We ran HSE06 on VOF3 (P21/c) and found that its calculated min. direct gap is 5.43 eV. We ran r2SCAN on LaCr2Si2C (P4/mmm) (no spin) and found that its density is 5.94 g/cm3, its cohesive energy E$_c$ is 5.00 eV per atom and its density of states at the Fermi energy is 0.58 per eV per atom. We ran r2SCAN on ScTi2CuB5 (P-3m1) and found that its volume is 10.0 Å^3/atom. We ran r2SCAN+rVV10 on CaSiO2(OH)2 (Cc) and found that its volume is 9.6 Å^3/atom. Measurements on CaSiO2(OH)2 (Fdd2) find a volume of 10.29 Å³/atom (diffraction). We ran PBE on tetragonal Co$_9$Cl (P4/nmm, no. 129) and found that its volume is 13.1 Å^3/atom. When La2SeS2 (Pnma) is calculated with r2SCAN, the volume is 26.2 Å^3/atom. When tetragonal KLiTe (P4/nmm, no. 129) is calculated with r2SCAN+rVV10, the magnetic moment is 0.00 Bohr magnetons per atom. When trigonal KLaOsO$_6$ (P312, no. 149) is calculated with HSE06, the calculated min. direct gap is 2.59 eV. When YIrBe (Pnma) is calculated with r2SCAN, the density is 9.56 g/cm3, the cohesive energy E$_c$ is 5.70 eV per atom and the density of states at the Fermi energy is 0.55 per eV per atom. We ran r2SCAN on monoclinic TlSrPbTaO$_6$ (P2$_1$, no. 4) and found that its volume is 14.1 Å^3/atom. We ran r2SCAN on K2MoO4 (Fd-3m) and found that its volume is 17.4 Å^3/atom. When K2MoO4 (C2/m) is measured, the volume is 18.21 Å³/atom (diffraction). When tetragonal TlSbO$_2$ (P4mm, no. 99) is calculated with rev-vdW-DF2, the density is 7.76 g/cm3. When monoclinic Cs$_4$Mo$_2$O$_7$(O$_2$) (Cm, no. 8) is calculated with r2SCAN+U, the formation enthalpy is -2.02 eV per atom. We ran r2SCAN+rVV10 on CsMnSe2 (I-4m2) and found that its largest atom-resolved magnetic moment is 3.93 μ_B, its magnetisation μ$_{0M}$ is 0.39 T, its modulus of the electron spin polarization P(E$_F$) is 100 % and its FM stabilisation energy against the most favourable competing order is 18 meV per magnetic atom. When triclinic Cs$_2$AgPS$_4$ (P$\bar{1}$, no. 2) is calculated with r2SCAN+rVV10, the magnetic moment is 0.00 Bohr magnetons per atom. When orthorhombic CrO$_3$ (Ama2, no. 40) is calculated with HSE06, the calculated VBM–CBM gap is 3.56 eV. As measured, it has an optical gap of 2.0 eV (crystalline).